1. hexagonal MnCuP in P-62m, #189: MACE-MPA-0 (machine-learned potential) bulk modulus 64 GPa
2. fluorite-type niobium dihydride in Fm-3m, #225: DFT-PBE bulk modulus 181 GPa
3. Cd5Zn3S8 in Cm: MACE-MPA-0+D3(BJ) (machine-learned potential) bulk modulus 64 GPa
4. rhombohedral Ga3AlSe6 in R3, #146: DFT-PBEsol bulk modulus 75 GPa
5. NaCl-type cadmium(II) telluride: DFT-PBE bulk modulus 47 GPa [lab value: bulk modulus = 68.7 GPa (6-coordinate, high-pressure phase)]
6. rhombohedral Pb2Cd2SnS5 in R3m, #160: PET-OMAD-S (machine-learned potential) bulk modulus 62 GPa
7. L12 LuAl3 in Pm-3m: DFT-r2SCAN bulk modulus 88 GPa
8. cubic WCoNi2 in F-43m, #216: EAM (force field) bulk modulus 189 GPa
9. sinoite (disilicon dinitride oxide): DFT-PBEsol bulk modulus 126 GPa
10. Fe3Co10Mn in P3m1: PET-OMat-S (machine-learned potential) bulk modulus 94 GPa
11. rhombohedral Bi2Sb2SeTe5 in R3m, #160: MACE-MPA-0+D3(BJ) (machine-learned potential) bulk modulus 38 GPa
12. rhombohedral Ga2Al3P4As in R3m, #160: MACE-MPA-0 (machine-learned potential) bulk modulus 88 GPa
13. rhombohedral silver tantalate (AgTaO3) in R-3c, #167: DFT-r2SCAN bulk modulus 194 GPa
14. tetragonal CaCuS2 in P4/mmm, #123: SevenNet-0 (machine-learned potential) bulk modulus 55 GPa
15. tetragonal ScIrSi3 in I4mm, #107: MACE-MPA-0 (machine-learned potential) bulk modulus 136 GPa
16. SnGe3S4 in Cmmm: SevenNet-0 (machine-learned potential) bulk modulus 56 GPa
17. face-centered cubic nickel: DFT-PBE bulk modulus 192 GPa [lab value: bulk modulus = 187.6 GPa (0 K)]
18. RuPtGeSi in P21: PET-OMat-S (machine-learned potential) bulk modulus 190 GPa
19. In2AlSb3 in P3m1: MACE-MPA-0 (machine-learned potential) bulk modulus 43 GPa
20. cubic Laves phase lanthanum dialuminide in Fd-3m, #227: DFT-PBE bulk modulus 67 GPa [lab value: bulk modulus = 69 GPa]
21. NiRu in P4/mmm, on the lattice of NiFe: MACE-MPA-0 (machine-learned potential) bulk modulus 495 GPa
22. cubic zinc telluride: rev-vdW-DF2 bulk modulus 45 GPa [lab value: bulk modulus = 51 GPa]
23. trigonal CsAu3Se2 in P-3m1, #164, in the unit cell of CsAu3S2: MACE-MPA-0 (machine-learned potential) bulk modulus 7 GPa
24. monoclinic Ni2Pt2GeSi3 in Pm, #6: SevenNet-0 (machine-learned potential) bulk modulus 153 GPa